Compound; Symmetry; System; observed; Method; Remark; Result
rhombohedral Ba₂CuPt; R3m; (11-20)-oriented surface, 8.9 Å film; -; DFT-HSE06; -; calculated band gap 0.00 eV
monoclinic GeSeSnTe; Cc; (010)-oriented surface, 4.2 Å film; -; DFT-HSE06; doubtful: it includes the strain energy of another functional's geometry; surface energy 0.13 J/m²
tetragonal manganese aluminum; P4/mmm; (101)-oriented surface, 10.7 Å film; -; DFT-HSE06; doubtful: it includes the strain energy of another functional's geometry; surface energy 1.25 J/m²
fcc aluminum; -; substitutional tantalum atom, 6.25% Ta; -; r²SCAN+SOC; -; density of states within about 0.4 eV of the Fermi level 0.417 states/eV per atom
monoclinic iron(II) niobate; C2/m; -; FeNb2O6 (Pbcn): volume 11.43 Å³/atom (diffraction); MACE-MPA-0 (machine-learned potential); -; volume 13.2 Å³ per atom
Hf3In4; P4/mbm; (110) surface, 14.3 Å film; -; N12; doubtful: it includes the strain energy of another functional's geometry; surface energy 1.12 J/m²
monoclinic AlGa₅N₆; Pm; neutral missing nitrogen atom (site 6 of 6), 24-atom cell, from the pure elements; -; SOGGA; -; defect formation energy 3.51 eV
orthorhombic BiMg₅Y₆; Immm; neutral bismuth antisite on the magnesium site (site 1 of 3), 24-atom cell, from the pure elements; -; DFT-r2SCAN; -; defect formation energy -1.45 eV
Li3SbO4; P2/c; -; -; DFT-PBEsol; -; energy of formation -1.96 eV per atom
rhombohedral La₂O₆PbSn; R3; neutral missing lead atom, 40-atom cell, from the pure elements; -; mBEEF; doubtful: it includes the strain energy of another functional's geometry; defect formation energy 2.27 eV
In2AsSb; Pmc21; (110) surface, 3.9 Å film; -; DFT-PBEsol; -; electron affinity 3.70 eV
hexagonal rubidium nickel tribromide; P6₃/mmc; (10-10)-oriented surface, 18.8 Å film; -; DFT-PBEsol; not the ground state; surface energy 0.10 J/m²